DFT results

| crystal | space group | case | theory | remark | result | experiment |
|---|---|---|---|---|---|---|
| CoTa₂Ti₂ | I4/mmm, no. 139 | - | HSEsol | doubtful: the average over energy may be far from the value at the Fermi level itself, and can even change the other way | density of states within about 0.4 eV of the Fermi energy 0.846 states/eV per atom | - |
| SrB₄O₇ | Pmn2₁, no. 31 | H-for-O substitution (site 3 of 4), on 1 of 28 sublattice sites | HSE06 hybrid DFT | - | calculated largest Eg near the Fermi energy 4.326 eV; calculated energy gap between occupied and unoccupied states 2.714 eV; net μ_spin per cell 1 μ_B; largest atomic spin magnetic moment 0.181 μ_B | undoped SrB4O7 (orthorhombic Pmn21): optical gap = 10.33 eV (optical absorption edge) |
| VO(001) | P4/nmm, no. 129 | t_film = 4.5 Å | LDA+SOC | - | magnetization M 0.00 Bohr magnetons per atom | - |
| Sn₃Si₁₁C₂ | P3m1, no. 156 | - | r2SCAN meta-GGA | - | density of states within about 0.4 eV of the Fermi energy 0.112 states/eV per atom | - |
| Al₂CO(110) | I4̄2d, no. 122 | t_film = 9.4 Å | HSEsol | - | ionization potential (IP) 5.58 eV | - |
| LaNi4Si2 | I4/mcm | (101) surface, 12.8 Å film | r2SCAN meta-GGA | - | surface energy γ 1.61 J m⁻² | - |
| Al₂SrGe₂O₈ | P3̄, no. 147 | - | DFT (PBEsol) | - | Voigt–Reuss–Hill shear modulus 34.93 GPa; polycrystalline Young's modulus (Hill) 92.57 GPa; elastic tensor component C11 153.4 GPa; elastic tensor component C12 76.99 GPa; elastic tensor component C13 53.79 GPa | - |
| Cr₄MgS₈ | R3̄m, no. 166 | - | HSE06 hybrid DFT | - | density of states within about 0.4 eV of the Fermi energy 0.257 states/eV per atom; spin polarization near the Fermi level 78.16 %; largest atomic spin magnetic moment 2.973 μ_B | - |
| C14 Ni₃Nb₂Si(101̄0) | - | t_film = 12.5 Å | PET-OMat-S (machine-learned potential) | - | surface energy γ 2.32 J m⁻² | - |
| Hf₂Ge | I4/mcm, no. 140 | In-for-Hf substitution, on 1 of 16 sublattice sites | vdW-DF3-opt2 | - | density of states within about 0.4 eV of the Fermi energy 0.515 states/eV per atom | - |
| Ag₃NO₃Se | R3c, no. 161 | Ge-for-Se substitution, on 1 of 4 sublattice sites | r2SCAN+rVV10 | doubtful: it includes the strain energy of another functional's geometry | energy of substitution -1.62 eV | - |
| CdK₂O₂(010) | Pbcn, no. 60 | t_film = 12.3 Å | PET-OMat-S (machine-learned potential) | - | surface energy γ 0.55 J m⁻² | - |
| AgSrO₂(110) | C2/m, no. 12 | t_film = 14.3 Å | DFT (PBEsol) | - | work function φ 5.38 eV | - |
| SrSnO3 | Imma | Ba substituting for Sr, 25% Ba | HSE06 hybrid DFT | - | calculated largest Eg near the Fermi energy 3.185 eV; calculated energy gap between occupied and unoccupied states 3.185 eV | undoped SrSnO3 (Pnma): band gap = 4.1 eV |
| Zn₄HgSSe₄ | F222, no. 22 | - | HSE06 hybrid DFT | - | median optical transition energy 6.272 eV | - |
| V₇Ge | I4/mmm, no. 139 | - | HSE06 hybrid DFT | doubtful: it includes the strain energy of another functional's geometry | E_f -0.20 eV/atom | - |
| Al₂GaFe₃ | P4/mmm, no. 123 | Mn-for-Fe substitution (14-fold site), on 1 of 12 sublattice sites | PBEsol+DMFT | - | largest paramagnetic-state d-shell local moment at long times 2.452 μ_B; largest instantaneous d-shell moment m_inst 2.837 μ_B | - |
| ScY₅N₆ | C2/m, no. 12 | Si-for-N substitution (site 2 of 2), on 1 of 24 sublattice sites | DFT (PBEsol) | doubtful | net μ_spin per cell 0.488 μ_B; largest atomic spin magnetic moment 0.146 μ_B | - |
| YGaI4 | C2/m | - | HISS | - | calculated E_gap 2.10 eV | - |
| Si₂CGe(100) | C2, no. 5 | t_film = 12.0 Å | r2SCAN meta-GGA | - | electron affinity (EA) 4.74 eV | - |
| Zr2PdGa | P4/mmm | (110) surface, 10.7 Å film | DFT (PBEsol) | - | density of states within about 0.2 eV of the Fermi energy 0.826 states/eV per atom | - |
| Au₂Sb(0001) | P6₃/mmc, no. 194 | t_film = 8.6 Å | TM | - | work function φ 4.71 eV | - |
| Ag₃Pd₂Mg₄(101̄0) | P3̄m1, no. 164 | t_film = 3.9 Å | AM05 | - | work function φ 3.25 eV | - |
| YSr₂SbO₆ | R3̄, no. 148 | - | r2SCAN+D3(BJ)-ATM | - | E_f -2.99 eV/atom | - |